DFT results

With DFT (PBEsol), we obtain for Ti2Pt2CuPdAu2 (P-4m2) (2 + 2 superlattice) a formation enthalpy of -0.57 eV atom⁻¹.
Calculations on Ti2Nb2MoCo3 (P4mm) (2 + 2 superlattice) with PET-OMat-S (machine-learned potential) yield a formation enthalpy of -0.17 eV atom⁻¹.
Calculations on YZrCoNiAl (Pmm2) (2 + 2 superlattice) with PET-OMat-S (machine-learned potential) yield a formation enthalpy of -0.45 eV atom⁻¹.
With PET-OMat-S (machine-learned potential), we obtain for A15 niobium stannide (Pm-3n) a formation enthalpy of -0.18 eV atom⁻¹. Experiment gives NbSn0.3333 (alloy, Pm-3n) a formation enthalpy of -21.59 kJ/mol (298 K, Knudsen effusion mass spectrometry at high temperature).
Calculations on SrNi2Ge (R-3m) with DFT (PBEsol) yield a formation enthalpy of -0.43 eV atom⁻¹.
With RPA@r2SCAN, we obtain for HfCu3 (Pm-3m) (remark: doubtful: it includes the strain energy of another functional's geometry) a formation enthalpy of 0.15 eV atom⁻¹.
With revTPSS, we obtain for Zr2Co (I4/mmm) (remark: doubtful: it includes the strain energy of another functional's geometry) a formation enthalpy of -0.17 eV atom⁻¹. When Zr2Co (I4/mcm) is measured, the formation enthalpy is -79.19 kJ/mol (298 K, direct synthesis calorimetry).
With HSE06+D3(BJ), we obtain for 2H-TaS2 (P63/mmc) a formation enthalpy of -1.29 eV atom⁻¹. In experiments on it, the formation enthalpy is -354 kJ/mol (powder, Kubaschewski's thermochemical tables).
With revTPSS, we obtain for Rh2Ag (P-3m1) a formation enthalpy of 0.16 eV atom⁻¹.
Calculations on Cd4MgHgSe4Te2 (Pmm2) (1 + 1 superlattice) with PBEsol+D3 yield a formation enthalpy of -0.45 eV atom⁻¹.
With MACE-MPA-0 (machine-learned potential), we obtain for cubic perovskite BaNbO3 (Pm-3m) a formation enthalpy of -2.91 eV atom⁻¹.
Calculations on Pt3Cu2 (R-3m) with HSE06 hybrid DFT yield a formation enthalpy of -0.10 eV atom⁻¹.
Calculations on BaSrCd2Sb4 (P4mm) (1 + 1 superlattice) with HSE06 hybrid DFT yield a formation enthalpy of -0.69 eV atom⁻¹.
With HSE06 hybrid DFT, we obtain for CMo2 (P-3m1) (remark: doubtful: it includes the strain energy of another functional's geometry) a formation enthalpy of -0.07 eV atom⁻¹. Experiment gives CMo2 (phase not stated) a formation enthalpy of -11 kcal/mol (298 K, combustion calorimetry).
Calculations on TaNi2Al (Fm-3m) with HSE06 hybrid DFT yield a formation enthalpy of -0.49 eV atom⁻¹.
Calculations on TaNbAu8Ag2 (P4/mmm) (1 + 1 superlattice) with PET-MAD-S 1.6 (machine-learned potential) yield a formation enthalpy of -0.09 eV atom⁻¹.
Calculations on Cs2Tl2NiPdSe4 (Pmn21) (2 + 2 superlattice) with r2SCAN-L (remark: doubtful: it includes the strain energy of another functional's geometry) yield a formation enthalpy of -0.67 eV atom⁻¹.
Calculations on LaYCd6 (P4/mmm) (3 + 3 superlattice) with HSE06 hybrid DFT yield a formation enthalpy of -0.35 eV atom⁻¹.
Calculations on WNi2 (Cmcm) with r2SCAN meta-GGA yield a formation enthalpy of -0.01 eV atom⁻¹.
Calculations on CuIrAl4 (P4/mmm) (1 + 1 superlattice) with RPA@r2SCAN yield a formation enthalpy of -0.44 eV atom⁻¹.
Calculations on CsRbCu2SSe (Amm2) (1 + 1 superlattice) with r2SCAN meta-GGA yield a formation enthalpy of -0.87 eV atom⁻¹.
Calculations on L12 TaRh3 (Pm-3m) with HSE06 hybrid DFT yield a formation enthalpy of -0.81 eV atom⁻¹.
With HSE06 hybrid DFT, we obtain for NbWIr6 (P-6m2) (1 + 1 superlattice) (remark: doubtful: it includes the strain energy of another functional's geometry) a formation enthalpy of -0.62 eV atom⁻¹.
Calculations on Mn2Rh2Co2AlGa (P-4m2) (2 + 2 superlattice) with r2SCAN meta-GGA yield a formation enthalpy of -0.52 eV atom⁻¹.